crystal	space group	case	theory	remark	result	experimental value
KHF2	I4/mcm	-	LDA	-	max. Γ phonon freq. (computed cell) 1752 cm^-1	-
In₃P₂As (11-20) surface	#156	thickness t = 8.4 Å	HSE06@PBE	-	calculated E_gap 1.7 eV	-
Hf₄PtS₈TeSe	-	atomically thin sheet	RPBE	-	E_vac − E_CBM 4.9 eV	-
zinc-blende Si₀.₅Sn₀.₅ (110) surface	-	6.4 Å layer with hydrogen surface passivation	PBE	-	ionization potential (IP) 4.7 eV	-
HfZrN2	P-6m2	(11-20) surface, 7.9 Å film	PET-OMAD-S (machine-learned potential)	-	surface energy σ 2.5 J m⁻²	-
ordered Hf₀.₂₅Ti₀.₇₅O₂	#71	titanium-site vanadium (site 1 of 2), on 1 of 9 sublattice sites	PBEsol	doubtful: the run may have ended in a false, metastable or unconverged electronic or spin state	maximum site-projected spin moment 0.669 Bohr magnetons	-
TiIn₃O₆	#146	-	RPBE	doubtful: it includes the strain energy of another functional's geometry	heat of formation -1.7 eV/atom	-
RhCo2	P-6m2	-	MACE-MPA-0 (machine-learned potential)	-	polycrystalline shear modulus in the Voigt-Reuss-Hill approximation 107.1 GPa; Hill Young's modulus EH 276.4 GPa; C11 387.5 GPa; C12 154.1 GPa; C13 123.2 GPa; C33 400.0 GPa	-
Ni3Sn	P63/mmc	-	PBEsol	-	a-axis length 5.227 Å; c lattice constant 4.195 Å; ρ 9.861 g/cm^3; mean NN distance 2.532 Å; minimum nearest-neighbour distance 2.505 Å	a = 5.295, c = 4.247 Å (diffraction)
InAl₂N₃	#36	-	PBEsol	-	θD^el 614.6 K	-
CdTeMoO₆	#113	atomically thin sheet, 2 layers thick	PBE	-	electron band mass 1.10 m_e	-
Na₃BiO₄ (100) surface	#121	thickness t = 7.9 Å	LDA	doubtful: it includes the strain energy of another functional's geometry	surface energy σ 0.9 J m⁻²	-